Calculated properties

Within GGA-PBEsol, Hf₂ZrGeS₈ (space group #160) is found to have a density of states within about 0.4 eV of the Fermi energy of 0.366 states/eV per atom. As measured, unstrained SiC (P63mc) has an electronic permittivity of 6.51 (in the basal plane, long-wavelength limit of Cauchy fit to measured indices). Within GGA-PBE, 2H-SiC (space group P63mc) (+1% biaxial strain in the (0001) plane) is found to have a wavenumber of the lowest-lying optical phonon at the Brillouin zone centre (negative if imaginary) of 257.3 1/cm and a mean high-frequency relative permittivity of 7.097. Within r²SCAN, CsCl-type CsBr (space group #221) is found to have a volume per atom of 40.5 A^3/atom. CuGaOSe (space group #160) was studied in WC, where its volume per atom equals 16.4 A^3/atom. Within r²SCAN, Na2O (space group Pnma) (+2% uniaxial strain along [100]) is found to have an E(ε) − E(0) of 1.412 meV/atom and a uniaxial stress (tension positive) of 1.750 GPa. Within GGA-PBEsol, Ni8GeSi3 (space group Imm2) (at 8 GPa) is found to have a largest Ni–ligand distance in the first coordination shell of 2.591 Å and a dilatation ΔV/V of -3.334 %. Within PET-MAD-S 1.6+D3(BJ) (machine-learned potential), H₄InNF₄ (space group #140) (remark: without LO-TO splitting) is found to have a highest-frequency Γ mode without LO–TO splitting of 3438 1/cm. ferroelectric orthorhombic ZrO₂ (uniaxially strained by +1.6% along [001], zero transverse strain) was studied in MACE-MPA-0 (machine-learned potential), where its E(ε) − E(0) equals 3.507 meV/atom and its uniaxial stress (tension positive) equals 5.894 GPa. Within MACE-MPA-0 (machine-learned potential), Au₄PbSnP₄ (space group #38) is found to have a volume per atom of 21.4 A^3/atom. γ2-CoZn₁₃ was studied in LDA, where its density of states within about 0.4 eV of the Fermi energy equals 0.241 states/eV per atom. Within GFN1-xTB (tight binding), In₂PAs (space group #115) (uniaxially strained by -2% along [001]) is found to have a volume per atom of 27.1 A^3/atom. Within PET-OMAD-S (machine-learned potential), Ta3Si (space group P42/n) (+1.6% uniaxial strain along [001]) is found to have an E(ε) − E(0) of 2.582 meV/atom and a uniaxial stress (tension positive) of 3.146 GPa. Within r²SCAN, InGa₃P₂Sb₂ (space group #160) is found to have a density of states within about 0.2 eV of the Fermi energy of 0.029 states/eV per atom. A sheet of Pt₃Te₂ (in-plane εxx = εyy = -2%) was studied in PET-OMat-S (machine-learned potential), where its wavenumber of the lowest-lying optical phonon at the Brillouin zone centre (negative if imaginary) equals 36.48 1/cm. Within GGA-PBE, BaSrMg₄Bi₄ (space group #164) (uniaxially strained by -1.2% along [1-100]) is found to have a unit-cell edge length a of 4.846 Å, a unit-cell edge length c of 16.41 Å, a crystal density of 5.717 g cm⁻³, an average nearest-neighbor distance of 3.072 Å, a shortest Ba–neighbor distance in the first coordination shell of 3.579 Å and a largest Ba–ligand distance in the first coordination shell of 3.589 Å. rock-salt LaSe was studied in GGA-PBE, where its density of states within about 0.2 eV of the Fermi energy equals 0.640 states/eV per atom, its mean Fermi velocity ⟨vF⟩ equals 6.443 10⁵ m/s, its arithmetic mean of the Voigt and Reuss shear moduli equals 31.60 GPa, its E_VRH equals 82.26 GPa, its stiffness matrix element C11 equals 169.0 GPa and its stiffness matrix element C12 equals 19.13 GPa. Within GGA-PBEsol, SnTiO₂ (space group #174) is found to have a density of states within about 0.4 eV of the Fermi energy of 0.445 states/eV per atom. InGaSTe (space group #31) was studied in GGA-PBEsol, where its largest Te–ligand distance in the first coordination shell equals 2.690 Å. In₂AlAs₂Sb (space group #44) (uniaxially strained by -2% along [001]) was studied in LDA, where its largest As–ligand distance in the first coordination shell equals 2.623 Å and its strain averaged over the two transverse directions equals 0.713 %. Na₄SSe (space group #123) (-1% (001) biaxial strain) was studied in LDA, where its volume per atom equals 22.9 A^3/atom. Within LAK, Mg₄VN₄ (space group #215) (ferromagnetically ordered) is found to have a density of states within about 0.4 eV of the Fermi energy of 0.253 states/eV per atom, a spin polarization around the Fermi energy of 100 % and a largest single-site spin moment (m_max) of 1.199 μB. LaGaO₃ (space group #74) (-0.8% (010) biaxial strain) was studied in GGA-PBEsol, where its E(ε) − E(0) equals 1.671 meV/atom and its avg. in-plane stress (+ = tension) equals -2.564 GPa. Within GGA-PBEsol, fluoroperovskite TlCaF₃ (constrained to the CsCaF₃ lattice) is found to have a Voigt-Reuss-Hill Poisson ratio ν_VRH of 0.287, a polycrystalline longitudinal sound velocity of 3.722 km s⁻¹, a polycrystalline transverse sound velocity of 2.035 km s⁻¹ and an elastic-constant Debye temperature TD of 256.9 K. Within GGA-PBE, CdZnTe2 (space group P3m1) (-0.8% biaxial strain in the (0001) plane) is found to have an electron effective mass of 0.06 m_0. Experiment gives HgS (α, P3121) a formation enthalpy of -0.301 eV/atom. HgS (space group #186) was studied in LDA, where its E_f equals -0.24 eV/atom. HfGeSi (space group #22) was studied in MS2 (remark: doubtful: it includes the strain energy of another functional's geometry), where its E_f equals -0.46 eV/atom. Al₃PAs₂ (space group #44) was studied in LDA, where its direction-averaged hole mass mh (harmonic mean) equals 0.269 m_0. MgAu₆Zn (space group #123) was studied in r²SCAN, where its crystal density equals 15.55 g cm⁻³, its average nearest-neighbor distance equals 2.866 Å, its unit-cell edge length a equals 4.112 Å, its unit-cell edge length c equals 8.031 Å and its avg. NN distance at the Au site (12 neighbors) equals 2.885 Å. Measurements on HfPd3 (P63/mmc) find a formation enthalpy of -354 kJ/mol, or -0.9172 eV/atom (powder, direct synthesis calorimetry). Within r²SCAN, D024 HfPd3 (space group P63/mmc) is found to have an E_f of -0.89 eV/atom. Within HSE06@PBE, Zn₆SeS₂Te₃ (space group #157) (+0.8% (0001) biaxial strain) is found to have a theoretical energy band gap of 1.19 eV. Within GGA-PBE, a sheet of WRe₂S₃Se₃ (in-plane εxx = εyy = +1%) (remark: doubtful) is found to have an electron affinity of 4.21 eV. VZnAs (space group C2) was studied in MACE-MPA-0 (machine-learned potential), where its wavenumber of the lowest-lying optical phonon at the Brillouin zone centre (negative if imaginary) equals 65.81 1/cm.